{"compound": "lead cadmium tin selenide (Pb₃CdSn₂Se₆)", "space_group": "Amm2, No. 38", "method": "WC", "average volume per atom [Å³ per atom]": 27.1}
{"compound": "magnesium zirconium oxide (MgZrO₃)", "space_group": "Imma, No. 74", "method": "r2SCAN+rVV10", "average volume per atom [Å³ per atom]": 11.8}
{"compound": "scheelite WCaO₄", "system": "under 12 GPa", "method": "DFT-r2SCAN", "average volume per atom [Å³ per atom]": 11.6, "experimental value": "WCaO4 (I41/a) at ambient pressure: volume 13.03 Å³/atom (diffraction)"}
{"compound": "hafnium lead oxide (Hf₃PbO₈)", "space_group": "Immm, No. 71", "system": "-3% biaxial strain parallel to (001)", "method": "rev-vdW-DF2", "average volume per atom [Å³ per atom]": 12.2}